Computed values

formula  symmetry  case  theory  remark  result  experiment
ZnIn2GeP4  I-42m  -  Boltzmann equation in r²SCAN+rVV10  -  r2SCAN BTE coherent share of κ_lat at 300 K 0.26 %; ratio of maximum to minimum directional lattice thermal conductivity at 300 K from the Boltzmann transport equation with the r2SCAN functional 1.04; minimum principal component of κph(300 K) from the BTE at the r²SCAN level 28.17 W m⁻¹ K⁻¹; r2SCAN BTE mode-averaged phonon linewidth normalized by frequency at 300 K 0.50 %; average lattice thermal conductivity at 300 K from the Boltzmann transport equation with r2SCAN 29.02 W m⁻¹ K⁻¹; average lattice thermal conductivity at 300 K for a grain size of 20 nm (r2SCAN+rVV10) 3.67 W m⁻¹ K⁻¹  -
theta-aluminum(III) oxide  -  -  r²SCAN+rVV10  -  total magnetic moment per atom 0.00 μB per atom  -
anti-Th3P4-type Tb4Bi3  -  -  PBEsol, at 300 K with vibrations  -  finite-temperature volume V at 300 K (DFT-PBEsol, vibrations included) 28.80 Å3/atom  -
W2GaC  P63/mmc  -  r²SCAN, intrinsic part, bands filled at 300 K  -  σSH (r2SCAN, spin ∥ spin current) 12 ħ/e S/cm; spin Hall conductivity (r2SCAN) -477 ħ/e S/cm  -
Sc4Se3S2  C2/m  -  DFT-r2SCAN  -  300 K resistivity of 8-nm-wide square nanowires from r2SCAN, corrected for spin-orbit interaction where applicable 71.1 uOhm cm; Drude relaxation time at 300 K (r2SCAN, with any spin-orbit correction) 9.4 fs; phonon-limited resistivity at 77 K from the Ziman formula (r2SCAN, including any spin-orbit correction) 7.16 uOhm cm; Drude plasma frequency calculated with r2SCAN 3.17 eV; temperature coefficient of the phonon-limited resistivity at 300 K (r2SCAN, with any spin-orbit correction) 0.371 % per K; ρ_max/ρ_min over directions (r2SCAN, SOC-corrected where applicable) 1.32  -
YSb3Se6  P2_1/m  temperature: 300  Boltzmann equation in r²SCAN+rVV10  -  average lattice thermal conductivity at 300 K from the Boltzmann transport equation with r2SCAN 1.25 W m⁻¹ K⁻¹; lattice thermal conductivity along the least conductive direction at 300 K (dispersion-corrected r2SCAN) 0.61 W m⁻¹ K⁻¹; r2SCAN+rVV10 anisotropy ratio (max/min) of the lattice thermal conductivity at 300 K 3.83; mean phonon Γ/ω (r2SCAN+vdW, 300 K) 3.7 %; r2SCAN BTE coherent share of κ_lat at 300 K 19.09 %  -
Zn3MnS4  I-42m  -  r²SCAN+rVV10  -  D_calc 3.96 g cm⁻³; energy above the convex hull of competing phases 16 meV/atom; cohesive energy 3.59 eV atom⁻¹  -
Hg2SnSe4  I-4  -  r²SCAN+rVV10  -  volume 28.1 Å3/atom  volume 27.55 Å³/atom (diffraction)
Ca6SnO8  Fm-3m  -  DFT-HSE06  -  calculated direct band gap 4.95 eV; calculated energy gap including spin-orbit interaction 4.94 eV  -
SnAsTe3  R3m  -  r²SCAN+rVV10, from the Fermi surface  -  ⟨ħω_p⟩ 3.34 eV  -
TbTi2Ga4  I4/mmm  -  DFT-PBEsol  -  formation enthalpy -0.59 eV atom⁻¹  -
Y2RuOs3  P63/mmc  -  Eliashberg theory (on r²SCAN's linear response, with PBEsol's spin-orbit correction)  -  intrinsic coherence length ξ0 (r²SCAN, SOC-corrected where applicable) 17 nm; λ × mean-squared phonon energy 217.8 meV²; α²F-weighted log-average phonon energy from r2SCAN, including any correction for SOC 12.8 meV  -
defect chalcopyrite cadmium indium telluride  I-4  -  r²SCAN+rVV10  -  static k value 11.5  -
Mg2GaAsN4  Pmn2_1  -  DFT-HSE06  -  calculated direct band gap 3.59 eV; calculated energy gap including spin-orbit interaction 3.59 eV; D_calc 4.41 g cm⁻³; energy above the convex hull of competing phases 12 meV/atom  -
sodium tetracyanidoborate  Fd-3m  -  DFT-r2SCAN  without LO-TO splitting  highest phonon wavenumber at q = 0 (without LO–TO splitting) 2324 cm-1  -
SrGa2Sb2O7  R32  -  DFT-r2SCAN  -  total magnetic moment per atom 0.00 μB per atom  -
Ag2CdGeS4  Pna2_1  -  DFT-HSE06  -  volume 23.3 Å3/atom  -
Y3Ag2  P4/mbm  NM calculation  r²SCAN+rVV10  -  D_calc 6.22 g cm⁻³; cohesive energy 4.08 eV atom⁻¹; density of states at the Fermi level 1.572 per eV per atom  -
In2GeS  I-42d  -  MPB, on r²SCAN with the gap of HSE06  -  minimum wavelength for anomalous GVD in a waveguide 2286 nm  -
ScTi2N3  P-3m1  -  DFT-r2SCAN  -  electron-phonon resistivity at 300 K along the direction of highest conductivity 23.94 uOhm cm  -
Li2ZnGeO4  Pc  -  r²SCAN+rVV10  -  a-axis lattice thermal conductivity at 300 K (r2SCAN, phonon BTE) 15.61 W m⁻¹ K⁻¹; lattice thermal conductivity along the b axis at 300 K (BTE, r2SCAN) 13.51 W m⁻¹ K⁻¹; κL along c at 300 K (r2SCAN-BTE) 13.88 W m⁻¹ K⁻¹; phonon mean free path at 50% cumulative lattice thermal conductivity at 300 K (BTE, r2SCAN) 114.3 nm; κL (avg., isotopically pure, 300 K, r2SCAN-BTE) 14.66 W m⁻¹ K⁻¹; proportion of heat-carrying phonon scattering due to four-phonon interactions in an r2SCAN BTE calculation at 300 K 4.6 %  -
InSbTe3  R3m  -  DFT-HSE06  -  calculated direct band gap 0.69 eV  -
MgNiSi2O6  C2/c  -  HSE06, on the structure from r²SCAN+U, of the electrons alone, at long wavelengths  -  refractive index anisotropy (Δn) 0.022; optical refractive index 1.735  -
VZnAl2  P4/mmm  -  DFT-r2SCAN  -  total magnetic moment per atom 0.00 μB per atom  -